Computed values

[HSE06] K5CuAs2 (No. 166): volume = 31 Å³/atom; vs measured: K5CuAs2 (P63/mmc): volume = 29.38 Å³/atom (diffraction)
[PET-OMat-S (machine-learned potential)] Os4Rh5 (I4/mmm) (remark: without LO-TO splitting): top optical phonon = 226 cm-1
[PET-OMat-S (machine-learned potential)] Y2Pt10Al3Ga (No. 38): volume = 16 Å³/atom
[r²SCAN+D3(BJ)] Zr2TiSn2Se10 (P3m1), -2.4% uniaxial strain along [1-100]: calculated smallest direct gap = 0.319 eV